According to r2SCAN+D4, In substituting for Zn in CdZnTe2 [R3m] (1 in 7) has a calculated largest eigenvalue gap in the neighborhood of the Fermi level of 0.866 eV and a calculated gap between the highest occupied and lowest unoccupied levels of 0.000 eV.

According to HISS, a neutral sulfur monovacancy (VS) (next to 1 Cd and 5 Pb) in Pb₆CdSnS₈ [P2/m] (32-atom supercell) has a calculated largest eigenvalue gap in the neighborhood of the Fermi level of 0.476 eV and a calculated gap between the highest occupied and lowest unoccupied levels of 0.476 eV.

According to mBEEF, a neutral Y vacancy (site 1 of 2) in Y2InAlN4 [Pm] (32-atom cell) (remark: doubtful) has a calculated largest eigenvalue gap in the neighborhood of the Fermi level of 0.392 eV.

At the r2SCAN meta-GGA level, KH₈N₃ [C222₁] shows a calculated largest eigenvalue gap in the neighborhood of the Fermi level of 2.932 eV and a calculated gap between the highest occupied and lowest unoccupied levels of 2.932 eV.

According to r2SCAN+rVV10, Sc₂Ni₂O₇ [Fd-3m] has a calculated largest eigenvalue gap in the neighborhood of the Fermi level of 1.012 eV and a calculated gap between the highest occupied and lowest unoccupied levels of 1.012 eV.

At the HSE06 hybrid DFT level, nitrogen replacing oxygen (NO) (4-fold site) in Ba₂Sc₂O₅ [Cm] (1 of 20 replaced) shows a calculated largest eigenvalue gap in the neighborhood of the Fermi level of 2.393 eV, a calculated gap between the highest occupied and lowest unoccupied levels of 2.393 eV, a total spin moment ms of the cell of 1 μB and a largest local spin magnetic moment μ_spin of 0.715 μB.

According to HSE06 hybrid DFT, Cd3Hg3S5Se [P1] has a calculated largest eigenvalue gap in the neighborhood of the Fermi level of 1.066 eV and a calculated gap between the highest occupied and lowest unoccupied levels of 1.066 eV.

At the HSE06 hybrid DFT level, a neutral Hg-on-Se antisite (site 3 of 4) in HgZn3S2Se2 [P3m1] (48-atom cell) shows a calculated largest eigenvalue gap in the neighborhood of the Fermi level of 0.911 eV and a calculated gap between the highest occupied and lowest unoccupied levels of 0.911 eV.

At the RS-DDH+SOC level, a neutral tellurium monovacancy (VTe) in SbTeBr [C2/m] (36-atom supercell) shows a calculated largest eigenvalue gap in the neighborhood of the Fermi level of 1.203 eV and a calculated gap between the highest occupied and lowest unoccupied levels of 1.203 eV.

According to r2SCAN meta-GGA, a neutral lanthanum monovacancy (VLa) in Cs₂LaLuS₄ [P-3m1] (32-atom supercell) has a calculated largest eigenvalue gap in the neighborhood of the Fermi level of 2.350 eV and a calculated gap between the highest occupied and lowest unoccupied levels of 0.000 eV.

At the M05-2X level, CsReF₆ [R-3] (remark: doubtful) shows a calculated largest eigenvalue gap in the neighborhood of the Fermi level of 6.045 eV.

At the r2SCAN50 level, CdZn₃Te₄ [P1] shows a calculated largest eigenvalue gap in the neighborhood of the Fermi level of 4.478 eV and a calculated gap between the highest occupied and lowest unoccupied levels of 4.478 eV.

According to HSE06 hybrid DFT, Te substituting for Ag in chalcopyrite AgGaS2 [I-42d] (25% Te) (remark: doubtful) has a calculated largest eigenvalue gap in the neighborhood of the Fermi level of 0.693 eV. Experimentally, undoped AgGaS2 (chalcopyrite, I-42d) has a band gap of 2.64 eV.

At the HISS level, germanium replacing phosphorus (GeP) in Zn₃PBrI₂ [Pm] (1 of 4 replaced) shows a calculated largest eigenvalue gap in the neighborhood of the Fermi level of 1.229 eV, a calculated gap between the highest occupied and lowest unoccupied levels of 0.874 eV, a total spin moment ms of the cell of 1 μB and a largest local spin magnetic moment μ_spin of 0.211 μB.

At the HSE06 hybrid DFT level, a neutral S vacancy (site 2 of 3) in MnGa2S3Te [P1] (35-atom cell) shows a calculated largest eigenvalue gap in the neighborhood of the Fermi level of 2.347 eV, a calculated gap between the highest occupied and lowest unoccupied levels of 2.347 eV, a total spin moment ms of the cell of 25 μB and a largest local spin magnetic moment μ_spin of 4.489 μB.

At the HSE06 hybrid DFT level, a neutral iodine monovacancy (VI) in TlMnAsI₆ [P312] (27-atom supercell) shows a calculated largest eigenvalue gap in the neighborhood of the Fermi level of 1.576 eV, a calculated gap between the highest occupied and lowest unoccupied levels of 1.576 eV, a total spin moment ms of the cell of 16 μB and a largest local spin magnetic moment μ_spin of 4.684 μB.

According to HSE06 hybrid DFT, Sr₂ZnTeO₆ [C2/m] has a calculated largest eigenvalue gap in the neighborhood of the Fermi level of 3.591 eV and a calculated gap between the highest occupied and lowest unoccupied levels of 3.591 eV. When it is measured, the band gap is 4.14 eV (powder, 298 K, diffuse reflectance).

At the mBJ level, MgZn₃S₄ [I-42m] shows a calculated largest eigenvalue gap in the neighborhood of the Fermi level of 4.029 eV and a calculated gap between the highest occupied and lowest unoccupied levels of 4.029 eV. Measurements on Zn0.75Mg0.25S (alloy, P63mc) find a band gap of 3.95 eV (film, 300 K, optical transmission).

According to HSE06 hybrid DFT, indium replacing mercury (InHg) in Sr₂HgO₂Br₂ [C2/m] (1 of 4 replaced) has a calculated largest eigenvalue gap in the neighborhood of the Fermi level of 2.733 eV, a calculated gap between the highest occupied and lowest unoccupied levels of 0.970 eV, a total spin moment ms of the cell of 1 μB and a largest local spin magnetic moment μ_spin of 0.203 μB.

At the r2SCAN meta-GGA level, Rb on the K site in KBaCoH6 [No. 216] (1-in-8 replacement) shows a calculated largest eigenvalue gap in the neighborhood of the Fermi level of 2.317 eV and a calculated gap between the highest occupied and lowest unoccupied levels of 2.317 eV.

At the r2SCAN meta-GGA level, VCl₃ (vanadium(III) chloride) [P-31m] shows a calculated largest eigenvalue gap in the neighborhood of the Fermi level of 0.790 eV and a calculated gap between the highest occupied and lowest unoccupied levels of 0.496 eV. In the lab, VCl3 (R-3) shows a band gap of 2.08 eV (film, 1 layer, 4.3 K, scanning tunnelling spectroscopy).

According to N12-SX, aluminum replacing vanadium (Al_V) in palmierite-type strontium orthovanadate (1 of 8 replaced) has a calculated largest eigenvalue gap in the neighborhood of the Fermi level of 3.373 eV, a calculated gap between the highest occupied and lowest unoccupied levels of 1.588 eV, a total spin moment ms of the cell of 2 μB and a largest local spin magnetic moment μ_spin of 0.516 μB. In experiments on undoped Sr3V2O8 (R-3m), the optical gap is 3.75 eV (powder, diffuse reflectance edge).

At the HSE06 hybrid DFT level, rubidium-site potassium in RbCaF3 (rubidium calcium trifluoride) [P4/mbm] (1 in 6) shows a calculated largest eigenvalue gap in the neighborhood of the Fermi level of 8.750 eV and a calculated gap between the highest occupied and lowest unoccupied levels of 8.750 eV. As measured, undoped RbCaF3 (Pm-3m) has a band gap of 10.9 eV.

At the revTPSS level, Cs₃GaP₂ [P2₁/c] shows a calculated largest eigenvalue gap in the neighborhood of the Fermi level of 1.219 eV and a calculated gap between the highest occupied and lowest unoccupied levels of 1.219 eV.

According to HSE06 hybrid DFT, Ag substituting for Bi in Ba2BiTaO6 [R-3] (1 in 4) (remark: doubtful: a hybrid seldom loses a moment, so this one has probably kept a false state from its start) has a calculated largest eigenvalue gap in the neighborhood of the Fermi level of 3.519 eV, a calculated gap between the highest occupied and lowest unoccupied levels of 0.000 eV, a total spin moment ms of the cell of 0.000 μB and a largest local spin magnetic moment μ_spin of 0.000 μB. In experiments on Ba2BiTaO6 (R-3), the band gap is 3.2 eV (film, 40 nm, optical absorption).

At the revPBE0 level, S substituting for O (site 1 of 2) in MgMn2SnO6 [R3] (1 in 24) (remark: doubtful: the cells may be in different spin or electronic states, so their differences needn't come from the stated change) shows a calculated largest eigenvalue gap in the neighborhood of the Fermi level of 2.511 eV and a calculated gap between the highest occupied and lowest unoccupied levels of 2.511 eV.

At the HSE06 hybrid DFT level, iodine replacing tellurium (ITe) (site 2 of 3) in HgZn₅Se₃Te₃ [Cm] (1 of 9 replaced) shows a calculated largest eigenvalue gap in the neighborhood of the Fermi level of 1.300 eV and a calculated gap between the highest occupied and lowest unoccupied levels of 0.000 eV.

At the HSE06 hybrid DFT level, a neutral oxygen monovacancy (VO) (site 10 of 10) in TaNb₃O₁₀ [P1] (28-atom supercell) shows a calculated largest eigenvalue gap in the neighborhood of the Fermi level of 2.171 eV and a calculated gap between the highest occupied and lowest unoccupied levels of 1.215 eV.

According to DFT (PBEsol), a neutral O vacancy in AgNO3 [R-3c] (30-atom cell) has a calculated largest eigenvalue gap in the neighborhood of the Fermi level of 1.692 eV and a calculated gap between the highest occupied and lowest unoccupied levels of 1.692 eV.

According to DFT (PBEsol), antimony replacing bismuth (SbBi) in LuBiO₃ [Pnma] (doped with 12.5% antimony) has a calculated largest eigenvalue gap in the neighborhood of the Fermi level of 2.748 eV and a calculated gap between the highest occupied and lowest unoccupied levels of 2.748 eV.

At the HSE06 hybrid DFT level, a neutral arsenic monovacancy (VAs) (site 2 of 6) in Ga₇PAs₆ [R3m] (42-atom supercell) shows a calculated largest eigenvalue gap in the neighborhood of the Fermi level of 0.494 eV and a calculated gap between the highest occupied and lowest unoccupied levels of 0.000 eV.

At the HSE06 hybrid DFT level, As substituting for S in Cu2CdGeS2Te2 [Fmm2] (1 in 8) shows a calculated largest eigenvalue gap in the neighborhood of the Fermi level of 0.715 eV and a calculated gap between the highest occupied and lowest unoccupied levels of 0.000 eV.